Calculated properties

Formula	Symmetry	Case	experimental value	Theory	Remark	Result
RbCrVCl6	P-31m, trigonal	-	-	v2-sregTM	-	largest spin moment on one atom 3.251 μB
TiNbAs	P4/nmm	on the lattice of TiNbSb	-	optB88-vdW	-	density of states within about 0.2 eV of the Fermi level 0.721 states/eV per atom
LiScZrCoCu2Al3	Pm	-	-	DFT (PBEsol)	-	formation energy -0.3 eV per atom
hcp manganese metal	-	calculated at 10 GPa from an initial hcp cell	-	DFT-LDA	doubtful	mean Fermi velocity 3.210 10⁵ m/s
Mn2CuPdNi2	P4/mmm, tetragonal	under 4 GPa	-	MS1	-	calculated band gap 0.0 eV
CeGa	Cmcm	-	-	rMS-RPBEl	-	density of states within about 0.2 eV of the Fermi level 1.911 states/eV per atom; mean Fermi velocity 1.012 10⁵ m/s; spin polarisation near the Fermi level 73.31 %; largest spin moment on one atom 0.803 μB
CaSnZn2O4	P2/m, monoclinic	-	-	DFT (PBEsol)	-	formation energy -1.6 eV per atom
TiB	I41/amd	-	-	r2SCAN meta-GGA	-	bulk modulus 217 GPa
C5H4N2O3S2	P-1	-	volume 11.38 Å³/atom (293 K, diffraction)	rVV10	-	volume 11 Å³ per atom
MnPd8	I4/mmm, tetragonal	-	-	HSE06 hybrid DFT	-	volume 15 Å³ per atom
La3CuSnS7	P6_3, hexagonal	-	-	r2SCAN meta-GGA	-	formation energy -1.8 eV per atom
CaLa2O4	Fd-3m	-	-	MS1	-	formation energy -3.3 eV per atom
Sn2Si2CGe3	Cmm2, orthorhombic	shear strain of +1.5% between the [001] and [010] directions	-	DFT (PBEsol)	-	density of states within about 0.2 eV of the Fermi level 0.207 states/eV per atom; energy relative to the unstrained cell 0.633 meV/atom; shear stress 0.626 GPa
Sc5Pt4Mg	P4/mmm, tetragonal	at the lattice parameters of Sc5Pt4Zn	-	DFT (PBEsol)	-	density of states within about 0.2 eV of the Fermi level 0.641 states/eV per atom
C10H10F6ClN2P	C2/m, monoclinic	-	-	HSE06+D3	-	calculated smallest direct gap 5.487 eV
LaY5Sc2O12	P1, triclinic	under 6 GPa	-	PET-MAD-S 1.6+D3(BJ) (machine-learned potential)	-	volume 14 Å³ per atom
SrCu3O4	Pm-3n, cubic	-	-	SevenNet-l3i5 (machine-learned potential)	-	bulk modulus 147 GPa
C18H10Br2O2S2	P2_1/c, monoclinic	-	-	DFT-LDA	-	electron effective mass 1.34 electron masses
manganese aluminum germanide (MnAlGe)	Pmmn, orthorhombic	ferromagnetic alignment	MnAlGe (P4/nmm): ordered moment 1.4 μB (powder, for Mn, neutron diffraction)	HSE06 hybrid DFT	-	density of states within about 0.4 eV of the Fermi level 0.321 states/eV per atom; spin polarisation near the Fermi level -30.83 %; largest spin moment on one atom 3.269 μB
TlRbLa2O4	P-6m2	on the lattice of CsRbLa2O4	-	r2SCAN meta-GGA	-	bulk modulus 59 GPa
Ca4Hf3O10	I4/mmm	-	-	r2SCAN meta-GGA	-	volume 14 Å³ per atom
CdIn2SiO6	R3, rhombohedral	uniaxially strained by +3% along [0001]	-	PET-OMAD-S (machine-learned potential)	-	volume 11 Å³ per atom
C26H20N2O4Te4	C2/c, monoclinic	-	-	r²SCAN+D3(BJ)	-	formation energy -0.1 eV per atom
Ta2Se3	P21/m	+1% uniaxial strain along [100]	-	HSE06 hybrid DFT	-	density of states within about 0.2 eV of the Fermi level 0.290 states/eV per atom
Ti7Bi	I4/mmm	-	-	r2SCAN meta-GGA	-	volume 18 Å³ per atom
Cd6S2Se3Te	Pm, monoclinic	uniaxially strained by -1.6% along [001]	-	PBEsol+D3	-	hole mass (harmonic mean over directions) 0.205 m_e
Cr3Si-type triniobium aluminide	-	-	-	PET-MAD-S 1.6 (machine-learned potential)	-	volume 18 Å³ per atom
iron monosilicide (FeSi)	Pm-3m, cubic	-1.5% [001] uniaxial strain, lateral dimensions fixed	-	DFT (PBEsol)	doubtful	mean Fermi velocity 1.698 10⁵ m/s
NdAgIn3	I4mm, tetragonal	-	-	HSE06 hybrid DFT	-	density of states within about 0.2 eV of the Fermi level 0.227 states/eV per atom; spin polarisation near the Fermi level 10.08 %; largest spin moment on one atom 3.097 μB
CsCl-type CuZr	-	-	-	rev-vdW-DF2	-	density of states within about 0.2 eV of the Fermi level 1.334 states/eV per atom; mean Fermi velocity 3.154 10⁵ m/s
Mo2InGaO8	Imm2, orthorhombic	-	-	DFT (PBEsol)	-	volume 11 Å³ per atom
C4H5BrN2O	P-1	-	-	HSE06+D3	-	calculated band gap 5.2 eV